rhombohedral GeSi₃C₃Sn [R3m, rhombohedral], (112̄0) face, 5.0 Å slab by GGA-PBEsol → mean distance to the closest neighbouring atom 1.926 Å, extent of the slab's atomic coordinates along the surface normal 4.854 Å, shortest interatomic distance d_min 1.657 Å
Li2MnV3O8 [R3] by r2SCAN meta-GGA → largest atomic spin magnetic moment 4.263 Bohr magnetons
rutile HfO₂ [P4₂/mnm, tetragonal] by r2SCAN+rVV10 → average volume per atom 12 Å³/atom [experiment: HfO2 (P21/c): volume 11.53 Å³/atom (diffraction)]
delta-GaSe [P63mc], sheet, 4 layers by PET-OMAD-S+D3(BJ) (machine-learned potential) → cleavage energy 0.5 J m-2